First-principles data

cesium bismuth selenide CsBi₃Se₅ (space group #62), lattice parameters and atomic positions from r2SCAN+rVV10 by B3LYP → computed VBM–CBM gap 1.88 eV
trigonal Bi₂Mg₃ by PBE0 → computed VBM–CBM gap 0.73 eV [experiment: Bi2Mg3 (amorphous): band gap = 0.15 eV (film)]
Rb₃Ti₃O₂₀P₅ (space group #29), structure relaxed at the r²SCAN level by LAK → computed VBM–CBM gap 3.16 eV [experiment: band gap = 3.54 eV (orthorhombic, UV-Vis diffuse reflectance)]
P2Se5 (space group P21/c), on the r2SCAN+rVV10 structure by G0W0@r2SCAN → computed VBM–CBM gap 2.31 eV